First-principles data

According to LDA, AsFeO3 [R3m] (+6.75% shear strain between [1-100] and [0001]) has a net magnetization of 0.00 μB per atom.
According to SevenNet-l3i5+D3(BJ) (machine-learned potential), tetradymite-type Sb2SeTe2 (+1% (0001) biaxial strain) (remark: without LO-TO splitting) has a highest optical phonon frequency at Γ of 182 cm^-1. As measured, unstrained Sb2SeTe2 (rhombohedral tetradymite-type, R-3m) has a highest zone-centre phonon of 168 cm⁻¹ (300 K, polarised micro-Raman).
At the PBE level, KCa4AsO3 [P-6m2] (-1% (10-10) biaxial strain) shows a reciprocal of the direction-averaged inverse hole effective mass of 2.192 mₑ, a strain energy Es of 1.058 meV atom⁻¹ and an average in-plane normal stress (+ tensile, − compressive) of -0.602 GPa.
At the r2SCAN+rVV10 level, Pb2BiNbO6 [Amm2] shows an enthalpy of formation of -1.82 eV per atom.
According to revPBE, MoSiC2 [P63mc] has an average DOS within approximately ±0.2 eV of the Fermi level of 0.432 states/eV per atom.
At the PET-OMat-S (machine-learned potential) level, GaIn2BN4 [Pm] shows an enthalpy of formation of -0.02 eV per atom.
At the PET-OMat-S+D3(BJ) (machine-learned potential) level, WMoS3Se [P3m1] (-4.5% uniaxial strain along [0001]) shows an atomic volume of 17.4 A^3/atom.
According to B3LYP, B2NP [R3m] has a theoretical Eg^dir of 2.990 eV.
According to PET-OMat-S (machine-learned potential), FeNiB [Ima2] has an enthalpy of formation of -0.24 eV per atom.
At the PBE level, HfMoN2 [P4/mmm] shows a mass per unit volume of 11.47 g/cm3, an average nearest-neighbor distance of 2.216 Å, an a of 3.134 Å, a c of 4.457 Å and a mean bond length between the Mo site and its 6 nearest neighbours of 2.220 Å.
At the PBE+D3(BJ) level, Ti2VS2Se4 [P3m1] (+1.5% axial strain in the [1-100] direction) shows an a of 3.427 Å, a c of 17.19 Å, a mass per unit volume of 5.044 g/cm3, an average nearest-neighbor distance of 2.463 Å, a shortest Ti–X distance (X in the first shell) of 2.397 Å and a longest Ti bond length in the first coordination shell of 2.555 Å.
According to PBE, TiO2 [P42/nmc] has a theoretical band gap of 2.59 eV. When TiO2 (phase not stated) is measured, the band gap is 3.2 eV.
According to PBE+U, CaMgFe4O8 [Pmn2_1] has an atomic volume of 11.9 A^3/atom.
At the PBEsol level, In3P2As [P3m1] shows an atomic volume of 26.3 A^3/atom.
At the PBEsol level, WS3 [P4/ncc] shows an atomic volume of 24.0 A^3/atom.
According to PBE, CaHBO3 [P21/c] (-2% biaxial strain in the (001) plane) has an a of 3.524 Å, a lattice constant b of 9.406 Å, a c of 8.409 Å, a mass per unit volume of 2.566 g/cm3, an average nearest-neighbor distance of 1.412 Å and a shortest Ca–X distance (X in the first shell) of 2.316 Å. Experiment gives CaHBO3 (P21/c) a = 3.567 Å (X-ray diffraction, on the paper's own axes).